Simulation summary

[r2SCAN] CdPtF6 in P-31c: cell volume per atom = 13.7 Å3/atom; vs experiment: CdPtF6 (R-3): volume = 13.82 Å³/atom (diffraction)
[OFR2] Ti₂CoNiSi₂ (titanium cobalt nickel silicide) in R3m: cell volume per atom = 14.4 Å3/atom
[r2SCAN] GdCoGe3 in I4mm: cell volume per atom = 17.6 Å3/atom
[MACE-MPA-0 (machine-learned potential)] AgHgAl₂O₄ (silver mercury aluminum oxide) in P-6m2: cell volume per atom = 12.2 Å3/atom
[rSCAN] intermetallic LiNbRhIn in F-43m: cell volume per atom = 15.7 Å3/atom
[SCAN] NbSiC₂ in P6₃mc: cell volume per atom = 12.4 Å3/atom
[r2SCAN+SOC] Ba2Nb5O9 in P4/mmm, +3% biaxial strain in the (001) plane: cell volume per atom = 13.9 Å3/atom; vs experiment: unstrained Ba2Nb5O9 (P4/mmm): volume = 13.29 Å³/atom (diffraction)
[r2SCAN+SOC] Ag5Al2 in I4/mmm, at 2.5 GPa: cell volume per atom = 16.1 Å3/atom
[vdW-DF-cx] CuPN2 in I-42d: cell volume per atom = 9.7 Å3/atom
[HSE06] TaV₃Co₄Ge₄ (tantalum vanadium cobalt germanide) in Pm: cell volume per atom = 12.7 Å3/atom
[r2SCAN] AgAlSiO₄ in I-4: cell volume per atom = 13.7 Å3/atom
[SevenNet-l3i5 (machine-learned potential)] La4CoBi2 in Cmmm (remark: doubtful: it relaxed to a cell whose proportions differ from the given one's by over 8%): cell volume per atom = 31.5 Å3/atom
[r2SCAN] AgCu8 in P-31m, +0.5% uniaxial strain along [1-100]: cell volume per atom = 12.2 Å3/atom
[MACE-MPA-0 (machine-learned potential)] Ca₂SnBiO₆ (calcium tin bismuth oxide) in R3: cell volume per atom = 14.4 Å3/atom
[PBEsol] Pb₂TiSnO₆ (lead titanium tin oxide) in Fm-3m: cell volume per atom = 12.8 Å3/atom
[PET-MAD-S 1.6 (machine-learned potential)] In₃Ga₂Sb₅ (indium gallium antimonide) in C2/m: cell volume per atom = 26.2 Å3/atom
[PET-OMAD-S (machine-learned potential)] Cd₃Zn₂Te₅ (cadmium zinc telluride) in Cm: cell volume per atom = 31.6 Å3/atom
[HSE06] Ba₂SnGeO₆ in P4/mmm: cell volume per atom = 13.0 Å3/atom
[SevenNet-0 (machine-learned potential)] SnSb₃ (tin antimonide) in Pmm2: cell volume per atom = 31.5 Å3/atom
[rVV10] C₁₄H₁₄N₄O₆ in P-1, P = 1 GPa: cell volume per atom = 8.4 Å3/atom; vs experiment: C14H14N4O6 (P-1) at ambient pressure: volume = 8.87 Å³/atom (100 K, diffraction)
[SevenNet-l3i5 (machine-learned potential)] GeTiO₃ in P4mm, P = 12 GPa: cell volume per atom = 11.4 Å3/atom
[HSE06] intermetallic Ti₄Mo₃ in Cm, under biaxial strain of +1% in the (010) plane: cell volume per atom = 16.3 Å3/atom
[PBEsol] Mg₂AsBiO₆ in R3: cell volume per atom = 11.4 Å3/atom
[BLYP] AlTaO4 in Cmcm: cell volume per atom = 12.7 Å3/atom; vs experiment: AlTaO4 (C2/m): volume = 11.73 Å³/atom (diffraction)